Calculated properties

A15 trichromium silicide
functional: optB88-vdW
volume per atom: 11.4 Å^3/atom
observed: volume 11.81 Å³/atom (diffraction)

Cd4SSeTe2 [P3m1], +0.75% (0001) biaxial strain
functional: WC
volume per atom: 30.4 Å^3/atom

Ti2NiMgO6 [R3], under 7.5 GPa
functional: rigid-ion Morse (force field)
volume per atom: 10.1 Å^3/atom

FeSi-type RuSi [P213]
functional: DFT (PBEsol)
volume per atom: 12.9 Å^3/atom